Calculated properties

CsCl-type TiRu | MS2 | formation energy from the elements -0.8 eV atom⁻¹; vs measured: formation enthalpy = -154 kJ/mol (by calorimetry)
MnAl2O4 spinel in Fd-3m | LDA | formation energy from the elements -2.8 eV atom⁻¹; vs measured: formation enthalpy = -2100 kJ/mol (298 K)
Na2In2SiS6 in Cc | optB88-vdW | formation energy from the elements -0.9 eV atom⁻¹
MAX-phase V2GeC | r2SCAN+D3 | formation energy from the elements -0.6 eV atom⁻¹
MnPS3 in C2/m | HSEsol | formation energy from the elements -0.7 eV atom⁻¹
CoPt3 in Pm-3m | RPBE | formation energy from the elements -0.1 eV atom⁻¹
Tl3VS4 in I-43m | PBEsol | formation energy from the elements -0.6 eV atom⁻¹
Ni3Ti-type TiPd3 | r2SCAN | formation energy from the elements -0.7 eV atom⁻¹; vs measured: formation enthalpy = -260 kJ/mol (powder, direct synthesis calorimetry)
Rh2Si in Pnma | r2SCAN | formation energy from the elements -0.7 eV atom⁻¹
Be3Al2Si6O18 in P6/mcc | HSE06 | formation energy from the elements -3.0 eV atom⁻¹; vs measured: formation enthalpy = -9007 kJ/mol (beryl, 298 K)
A15 V3Ir | PET-OMat (a learned potential that was trained on PBE), at its own relaxed structure and not DFT's | formation energy from the elements -0.5 eV atom⁻¹
Na2Ga2GeS6 in Fdd2 | revTPSS | formation energy from the elements -0.9 eV atom⁻¹
Mn2Al3Si3O11(OH)3 in P2_1/m | BEEF-vdW | formation energy from the elements -2.3 eV atom⁻¹
LaNiC2 in Amm2 | optB86b-vdW | formation energy from the elements -0.3 eV atom⁻¹
KEuSiS4 in P2_1 | r2SCAN | formation energy from the elements -1.5 eV atom⁻¹
Sr(OH)2 in Pnma | optB86b-vdW | formation energy from the elements -1.9 eV atom⁻¹; vs measured: formation enthalpy = -959 kJ/mol, or -1.988 eV/atom (298 K)
wurtz-stannite Cu2ZnSiS4 | vdW-DF-cx | formation energy from the elements -0.6 eV atom⁻¹
Bi7O5F11 in C2 | PBE | formation energy from the elements -2.0 eV atom⁻¹
rock salt DyAs | PBEsol | formation energy from the elements -1.6 eV atom⁻¹; vs measured: formation enthalpy = -78.1 kcal/mol (NaCl structure)
MnP-type IrSi in Pnma | OFR2 | formation energy from the elements -0.7 eV atom⁻¹; vs measured: formation enthalpy = -129 kJ/mol
antifluorite Na2O | HSEsol | formation energy from the elements -1.2 eV atom⁻¹; vs measured: formation enthalpy = -414.22 kJ/mol (298.15 K)
BaIrO3 in Pm-3m | MS2 | formation energy from the elements -1.5 eV atom⁻¹
YbB6 in Pm-3m | AM05 | formation energy from the elements -0.4 eV atom⁻¹
rock salt CaS in Fm-3m | SCAN | formation energy from the elements -2.5 eV atom⁻¹; vs measured: formation enthalpy = -114.3 kcal/mol (298 K)